Computed values

## BiCo3C9O9 (P63mc)
r2SCAN+rVV10 results
ρ_calc: 3.03 g cm⁻³
energy above the convex hull of competing phases: 351 meV/atom
E_coh per atom: 5.75 eV/atom

## WSi2P4 (#194)
r2SCAN+rVV10 results
average surface energy of the equilibrium crystal shape: 0.40 J m⁻²
relative area of the most exposed facet family in the Wulff construction: 83 %
ECS flatness: 8.91
particle elongation (Gibbs–Wulff construction): 1
sphericity of the Wulff shape: 0.47

## InPO4 (I41/amd)
HSE results
mean atomic volume: 11.0 Å^3/atom
lab value: InPO4 (Cmcm): volume = 11.75 Å³/atom (diffraction)

## Ta5MoTe4 (Cmmm)
r2SCAN+rVV10 results
bulk elastic modulus: 70 GPa